Calculations on Nb3Hg2B4 in P-3m1 (face: (0 0 1)) with r²SCAN, with faces that a learned potential relaxed and DFT didn't yield a nanoparticle formation energy ΔE_f at a size of 5 nm, using slab models relaxed only with a machine-learned interatomic potential of -0.330 eV atom⁻¹.

With r²SCAN+rVV10, we obtain for AgTaMo2S6 in Cmcm a V/N of 19.0 Å^3/atom.

With DFT (r2SCAN), we obtain for MgNb2O6 in Pbcn a V/N of 11.3 Å^3/atom. Experimentally, it has a volume of 11.31 Å³/atom (diffraction).

With DFT (r2SCAN), we obtain for SrCaBN2Cl in Pnma a V/N of 18.2 Å^3/atom.

Calculations on Nb2CuZn2Al in C2/m with DFT (r2SCAN) yield a V/N of 14.6 Å^3/atom.

With r²SCAN, against HSE06's band edges, we obtain for interstitial H in NaLi3B4C4 in P-3m1 a donor CTL below the CB minimum of 0.51 eV, an acceptor ionization energy of 1.27 eV, a deepest defect energy level (above the VBM or below the CBM, whichever is closer) of 0.51 eV and a formation energy of H_i⁺ at the VBM of 0.89 eV.

Calculations on Lu2Se3 in R-3c with r²SCANh yield a computed smallest direct gap of 3.24 eV, a density of 7.20 g/cm3 and an energy above the convex hull of competing phases of 32 meV/atom.

Calculations on BaW24Al4Ge2B24(001) in P-42m (alternative slab cut) with DFT (r2SCAN) yield a γ_surf of 0.86 J/m^2.

Calculations on Mg3ZnO4 in I4/mmm with r²SCAN+rVV10 yield a ΔH_f of -2.69 eV atom⁻¹.

Calculations on NaZr7Al6C10Bi2 in P-3m1 with DFT (r2SCAN) yield a density of 6.12 g/cm3, an energy above the convex hull of competing phases of 32 meV/atom, a crystal binding energy relative to isolated atoms of 6.15 eV atom⁻¹ and a DOS at the Fermi level of 0.21 per eV per atom.

With DFT (r2SCAN), we obtain for Mn2FeVN4 in P4/mmm an incompressibility of 214 GPa.

Calculations on Zn2Ge3O8(100) in P4_332 with DFT (r2SCAN) yield a γ_surf of 1.16 J/m^2.

Calculations on BiTeSe(20-1) in C2/m with r²SCAN+rVV10 yield a γ_surf of 0.21 J/m^2.

Calculations on CsCuTeS3 in P2_13 with r²SCAN+rVV10 yield a ΔH_f of -0.51 eV atom⁻¹.

With a search for surface states (r²SCAN+rVV10), we obtain for Nd3AsSe3 in P213 (remark: may differ on a face or cut of like energy; 4f levels left out) a computed surface band gap of 1.17 eV.

Calculations on Mg6VMn3Fe5H30 in P1 with hybrid DFT (HSE06) yield a computed smallest direct gap of 2.36 eV.

With DFT (r2SCAN), we obtain for BaCaCdGa2GeO8 in P3 a V/N of 14.2 Å^3/atom.

With DFT (r2SCAN), we obtain for La2CuSiI in P6_3/mmc a computed band gap of 0.00 eV.

With DD-RSH-CAM with spin-orbit coupling, we obtain for ThMo6Se3S5 in R3 a computed band gap of 1.17 eV.

With r²SCAN+U+rVV10, we obtain for CuReO4 in P-1 a V/N of 13.0 Å^3/atom.

Calculations on Cu2Nb7TcO20F in Cm with DFT (r2SCAN) yield an incompressibility of 220 GPa.

With DFT (r2SCAN), we obtain for PtTi8As4Te8 in R-3m an incompressibility of 69 GPa.

With DFT (r2SCAN), we obtain for Ti4PdZnGa10(111) in Immm (remark: on (111), next to Ga, Ti and Zn) a r2SCAN dissociative adsorption energy of H2 (adjacent fragments) of -0.61 eV.

Calculations on CsNi30Sn6Te12 in Cmmm with r²SCAN+rVV10 (remark: the magnetic order is undecided) yield a maximum local magnetic moment of 0.17 Bohr magnetons, a net magnetization of 0.04 T, an unsigned degree of spin polarisation at E_F of 13 % and a ferromagnetic stabilization energy relative to the lowest competing magnetic order of 2 meV per magnetic atom.